First-principles data

Pt5GaP (space group P4/mmm), -3% uniaxial strain along [110] | SevenNet-l3i5 (machine-learned potential) | V/N: 15.3 Å³/atom
Ba3Ca3BiSb2H3 (space group R32) | DFT-r2SCAN | E_f: -0.99 eV/atom
MoSi2-type Ti2Zn (space group I4/mmm) | DFT-r2SCAN | V/N: 16.1 Å³/atom
cubic BaZrO3, ε_[001] = -1%, uniaxial | DFT-r2SCAN | V/N: 14.8 Å³/atom [experimental value: unstrained BaZrO3 (Pm-3m): volume = 14.73 Å³/atom (diffraction)]
lithium calcium scandium fluoride LiCaScF6 (space group P-6) | DFT-HSE06 (remark: doubtful) | CBM effective mass: 4.08 m_0
lanthanum gold telluride LaAuTe2 (space group Pnnm) | PET-OMat-S (machine-learned potential) | V/N: 35.5 Å³/atom
KRbAuBr3I (space group Pm) | DFT-PBEsol | bulk modulus: 12 GPa
orthorhombic RuB2, (100) biaxial strain, ε = +1% | DFT-PBEsol | mean density of states in a window of roughly ±0.2 eV centred on EF: 0.206 states/eV per atom | strain energy per atom: 3.677 meV per atom | ⟨σ∥⟩ (tension positive): 6.735 GPa